compound; space group; case; experiment; functional; remark; result
hexagonal Hf4AlC2Se; P-6m2, No. 187; -; -; PET-MAD-S 1.6 (machine-learned potential); -; energy of formation -1.0 eV/atom
tetragonal Nb5Ta4Co; P4/mmm, No. 123; -; -; SevenNet-l3i5 (machine-learned potential); -; bulk modulus 185 GPa
orthorhombic NbZr2C2; Immm, No. 71; -; -; PBEsol; -; calculated band gap 0.0 eV
monoclinic Nb2Re2S7Te; Pm, No. 6; +1.5% uniaxial strain along [010], other dimensions held; -; r2SCAN+rVV10; -; mean electron mass 2.13 m_e
orthorhombic LaCuAg3Si2; Amm2, No. 38; -3% biaxial strain in the (001) plane; -; PBEsol; -; volume 17 Å³/atom
Rb2Si3Te5; C2/m; -; -; HSE06; -; volume 35 Å³/atom
tetragonal NbRu2RhAl2; P4mm, No. 99; -; -; PET-OMat-S (machine-learned potential); -; bulk modulus 197 GPa
orthorhombic SnPtO4; Cmmm, No. 65; -; -; HSE06; -; energy of formation -1.1 eV/atom
hexagonal BaAg2Ge3; P6/mmm, No. 191; -; -; SevenNet-l3i5 (machine-learned potential); -; bulk modulus 58 GPa
MoS2; P-6m2; -; -; rVV10; -; calculated smallest direct gap 1.768 eV
rhombohedral RuAgF6; R-3, No. 148; +2.4% uniaxial strain along [0001]; -; PBEsol; doubtful; hole mass (harmonic mean over directions) 3.431 m_e
monoclinic In3B2Sb5; C2/m, No. 12; -; -; PBEsol; -; density of states within about 0.2 eV of the Fermi level 0.416 states/eV per atom
rhombohedral RbNa2Li3P2; R-3m, No. 166; -; -; HSE06; -; mean electron mass 0.20 m_e
tetragonal GdAsO4; I4_1/a, No. 88; on the lattice of GdTaO4; -; PBEsol; -; net moment 1.2 μB/atom
Sr2Zr3O8; C2/m; at 8 GPa; -; SevenNet-0+D3(BJ) (machine-learned potential); -; volume 14 Å³/atom
tetragonal ZrPd6Bi; P4/mmm, No. 123; -; -; HSE06; -; energy of formation -0.7 eV/atom
orthorhombic Ca3Ti2O7; Imm2, No. 44; -; Ca3Ti2O7 (Cmc21): formation enthalpy -3950.5 kJ/mol (298 K); r²SCAN; -; energy of formation -3.4 eV/atom
tetragonal CaPb2S3; I4/mmm, No. 139; -; -; SevenNet-l3i5 (machine-learned potential); -; energy of formation -1.1 eV/atom
hexagonal LiO; P6_3/mmc, No. 194; started as P63/mmc; optical gap 3.0 eV (powder, 295 K, UV/Vis diffuse reflectance); HSEsol; -; calculated smallest direct gap 4.262 eV
Nb5Ir4Pd; P4/mmm; +2% uniaxial strain along [001], other dimensions held; -; MACE-MPA-0 (machine-learned potential); -; "energy relative to the unstrained cell 7.801 meV/atom; uniaxial stress, positive in tension 7.511 GPa"
TiPdGe; Pnma; -0.5% uniaxial strain along [001]; -; r²SCAN; -; calculated band gap 0.0 eV
SrCo4P3; P4/mmm; -; -; r²SCAN; -; density of states within about 0.2 eV of the Fermi level 0.409 states/eV per atom
SnReF6; R-3; on the lattice of PbReF6; -; PBEsol; -; "mean distance to the nearest neighbour 2.013 Å; mean distance from the Sn site to its 6 nearest neighbours 2.386 Å"
triclinic PdSe2Br6; P-1, No. 2; -; -; HSE06+D3; -; bulk modulus 8 GPa
Mg6SeS2Te3; P31m; -; -; HSE06; -; calculated band gap 2.5 eV
corundum-type V2O3; R-3c; -0.5% biaxial strain in the (11-20) plane; -; r²SCAN; -; "reflectance at 589 nm 12.15 %; refractive index at 589 nm 1.783; extinction coefficient at 589 nm 0.611; refractive index at 193 nm 2.681; extinction coefficient at 193 nm 1.072"
trigonal MgHg3SSe3; P3m1, No. 156; -; -; LDA; -; lowest optical phonon at the zone centre (negative if imaginary) 19.32 cm⁻¹
orthorhombic ZnNi5; Cmmm, No. 65; -; -; r²SCAN; -; net moment 0.4 μB/atom
orthorhombic AgScInAl; Pmmm, No. 47; +1.5% uniaxial strain along [010]; -; PBEsol; -; volume 19 Å³/atom
trigonal Fe2Al2Si; P-3m1, No. 164; -; -; PBEsol; -; bulk modulus 170 GPa
trigonal ZnSiSe; P3m1, No. 156; -; -; r2SCAN+SOC; -; energy of formation 0.1 eV/atom
orthorhombic Ga4AlP2As3; Imm2, No. 44; +2.4% biaxial strain in the (010) plane; -; r2SCAN+rVV10; -; volume 22 Å³/atom